DFT results

LAK gives HfTiCN (Pm) (uniaxial ε_[001] = +1.6%, ε_⊥ = 0) a DOS within ~0.4 eV of E_F of 0.287 states/eV per atom.
DFT-PBEsol predicts that NbTaP2 (Fmm2) has a DOS within ~0.4 eV of E_F of 0.235 states/eV per atom and a ΔE relative to the Pmm2 configuration of 0.145 meV per atom.
TPSS gives Ni3Ag2SbO8 (R-3m) (at p = 12 GPa) a DOS within ~0.4 eV of E_F of 0.352 states/eV per atom, a degree of spin polarisation around E_F of 90.86 % and a largest on-site spin moment of 0.847 μB.
PBE+D3(BJ) gives CdSn3Cu2O6 (P4mm) (-2.25% biaxial strain in the (001) plane) a DOS within ~0.4 eV of E_F of 0.227 states/eV per atom, a degree of spin polarisation around E_F of -1.69 %, a largest on-site spin moment of 0.103 μB, an elastic strain energy of 10.14 meV per atom and an average in-plane stress (tensile positive) of -4.959 GPa.
GFN1-xTB (tight binding) predicts that Ti3TaSe8 (P-3m1) (remark: doubtful: it relaxed to a cell whose proportions differ from the given one's by over 8%) has a DOS within ~0.4 eV of E_F of 0.888 states/eV per atom.
DFT-r2SCAN gives MoW2N3 (Imm2) a DOS within ~0.4 eV of E_F of 0.521 states/eV per atom.
DFT-PBE gives Ni2IrGeSi2 (Pmm2) (at p = 4 GPa) a DOS within ~0.4 eV of E_F of 0.268 states/eV per atom.
optB88-vdW gives Ni3CoSi8 (Pm-3m) (remark: doubtful) a DOS within ~0.4 eV of E_F of 0.169 states/eV per atom.
DFT-r2SCAN gives CuGdYO4 (Cmcm) a DOS within ~0.4 eV of E_F of 0.107 states/eV per atom, a degree of spin polarisation around E_F of 0.93 % and a largest on-site spin moment of 6.838 μB.
DFT-r2SCAN gives FeCr5Se3Te3 (P3m1) ((0001) biaxial strain, ε = -1%) a DOS within ~0.4 eV of E_F of 0.603 states/eV per atom, a degree of spin polarisation around E_F of 8.39 % and a largest on-site spin moment of 3.793 μB.
revTPSS predicts that klockmannite cupric selenide has a DOS within ~0.4 eV of E_F of 0.339 states/eV per atom.
DFT-r2SCAN gives HgSTe4 (Pmmn) (at p = 1.5 GPa) (remark: doubtful) a DOS within ~0.4 eV of E_F of 0.420 states/eV per atom.
DFT-PBE predicts that TiMoCN (Cm) has a DOS within ~0.4 eV of E_F of 0.393 states/eV per atom.
PBE+D3(BJ) gives Nb3TaS8 (P3m1) (remark: doubtful) a DOS within ~0.4 eV of E_F of 0.673 states/eV per atom.
AM05 predicts that AgCu3Ru2S6 (C2/m) has a DOS within ~0.4 eV of E_F of 0.669 states/eV per atom.
DFT-PBEsol gives LaIr3 (R-3m) a DOS within ~0.4 eV of E_F of 0.887 states/eV per atom.
DFT-PBEsol gives NiTaSi2 (Pmm2) a DOS within ~0.4 eV of E_F of 0.419 states/eV per atom.
DFT-r2SCAN predicts that Nb3Se4 (P6_3/m) has a DOS within ~0.4 eV of E_F of 0.423 states/eV per atom, a polycrystalline shear modulus in the Voigt-Reuss-Hill approximation of 46.15 GPa, a VRH Young's modulus of 115.3 GPa, a C11 of 111.9 GPa, a C12 of 37.58 GPa and a C13 of 62.36 GPa.
DFT-PBEsol gives Cu2NiSe3 (P-6m2) a DOS within ~0.4 eV of E_F of 0.683 states/eV per atom, a degree of spin polarisation around E_F of -2.54 % and a largest on-site spin moment of 0.071 μB.
LDA (VWN) predicts that MoNb3S7Se (P3m1) ((0001) biaxial strain, ε = +1.5%) (remark: doubtful) has a DOS within ~0.4 eV of E_F of 0.543 states/eV per atom.
DFT-r2SCAN gives Ta3FeS6 (P6322) (no spin) a DOS within ~0.4 eV of E_F of 0.316 states/eV per atom.
DFT-PBEsol gives Zr5HfN6 (C2/m) ((100) biaxial strain, ε = -1%) a DOS within ~0.4 eV of E_F of 0.300 states/eV per atom, an elastic strain energy of 4.235 meV per atom and an average in-plane stress (tensile positive) of -5.882 GPa.
DFT-PBE predicts that Zr7HfN8 (C2/m) ((001) biaxial strain, ε = -2.25%) has a DOS within ~0.4 eV of E_F of 0.298 states/eV per atom.
DFT-PBEsol gives NbZrHf2O8 (Pmm2) (ε_[001] = -1.2%, uniaxial) (remark: doubtful) a DOS within ~0.4 eV of E_F of 0.253 states/eV per atom.
r2SCAN+SOC predicts that α-titanium aluminium carbide 312 has a DOS within ~0.4 eV of E_F of 0.298 states/eV per atom.
TPSS predicts that GaPtMn2 (Pmmm) has a DOS within ~0.4 eV of E_F of 0.714 states/eV per atom and a largest on-site spin moment of 3.170 μB.
DFT-PBEsol predicts that Sn5Ge7 (P3) has a DOS within ~0.4 eV of E_F of 0.133 states/eV per atom.
DFT-PBE gives Ni4Pt4GeSi7 (Pm) ((001) biaxial strain, ε = -1.2%) a DOS within ~0.4 eV of E_F of 0.317 states/eV per atom, an elastic strain energy of 4.015 meV per atom and an average in-plane stress (tensile positive) of -3.794 GPa.
DFT (LDA) gives ZrSi5C5Sn (P3) a DOS within ~0.4 eV of E_F of 0.243 states/eV per atom.
GFN1-xTB (tight binding) gives MoW2TiS8 (P3m1) (ε_[11-20] = +1.5%, uniaxial) a DOS within ~0.4 eV of E_F of 0.255 states/eV per atom, an elastic strain energy of 1.870 meV per atom and a uniaxial stress (tension positive) of 2.257 GPa.
In the lab, LaMn2Ge2 (I4/mmm) shows an ordered moment of 3.13 μB (for Mn, roughly, the total of in-plane spiral and ferromagnetic components, at 28 K, by neutron diffraction, on a powder). DFT-PBEsol predicts that LaMn2Ge2 (I4/mmm) (spins ferromagnetic) has a DOS within ~0.4 eV of E_F of 0.683 states/eV per atom, a degree of spin polarisation around E_F of -22.86 % and a largest on-site spin moment of 1.956 μB.
DFT (LDA) predicts that Mo3Si5C8 (P3m1) ((10-10) biaxial strain, ε = +1%) has a DOS within ~0.4 eV of E_F of 0.391 states/eV per atom, an elastic strain energy of 2.245 meV per atom and an average in-plane stress (tensile positive) of 4.213 GPa.